Calculated properties

NaLiTaNbO6 (R3), -1% biaxial strain in the (10-10) plane by DFT (PBE) => calculated smallest direct gap 3.200 eV
ordered AlAs0.5P0.5 (No. 160) by PBE0 => calculated smallest direct gap 3.662 eV
Al2BAs3 (No. 156) by CHGNet 0.3.0 (machine-learned potential) => C44 10.21 GPa, VRH Poisson's ratio 0.410, empirical Vickers hardness estimate 1.836 GPa, longitudinal wave velocity of the polycrystalline aggregate 4.439 km/s, aggregate shear-wave velocity V_S 1.735 km/s, θ_D^el 216.3 K
aluminum phosphide (AlP) (No. 205) by HSE06 hybrid DFT => calculated band gap E_g 1.79 eV [lab value: AlP (F-43m): band gap 2.45 eV (300 K, indirect)]
Mg3ZnN (No. 221) by BLYP => heat of formation -0.53 eV atom⁻¹
GaYN2 (No. 115) by PBE+D3(BJ) => minimum optical phonon frequency ω_min at the Γ point (imaginary modes negative) 160.5 cm⁻¹, mean high-frequency relative permittivity 7.083
SrCaHf2O6 (No. 123) by LAK => calculated smallest direct gap 4.548 eV
ordered Al1.5In0.5O3 (No. 7) by DFT-LDA (remark: doubtful: it includes the strain energy of another functional's geometry) => heat of formation -2.89 eV atom⁻¹
NaLiNb2O6 (No. 146) by DFT (PBEsol) => CBM effective mass 1.15 m0
tetragonal diplatinum silicide, at a pressure of 5 GPa by SevenNet-l3i5 (machine-learned potential) (remark: doubtful) => atomic volume 15.4 Å^3/atom [lab value: Pt2Si (I4/mmm) at ambient pressure: volume 15.49 Å³/atom (diffraction)]
ordered Cd0.5Zn0.5O (No. 156) by r2SCAN meta-GGA => atomic volume 13.9 Å^3/atom
ordered W0.25Mo0.75C (No. 194), (0001) biaxial strain, ε = +2.4% by DFT (PBEsol) => density of states N(E) averaged over approximately E_F ± 0.4 eV 0.374 states/eV per atom, strain-induced change in total energy 23.91 meV atom⁻¹, half-trace of the in-plane stress tensor (compression negative) 15.10 GPa